DFT results

When hexagonal La2O3 (space group P-3m1) is calculated with DFT-r2SCAN, the pressure coefficient of the highest-frequency mode is 3.4 cm-1/GPa, the mode Grüneisen parameter γ of the highest optical phonon is 0.89, the minimum mode Grüneisen parameter γ_min (ω ≥ 50 cm-1) is 0.62 and the bulk modulus of elasticity is 116 GPa. Experiment gives La2O3 (P-3m1) a bulk modulus of 113 GPa (powder, high-pressure equation of state).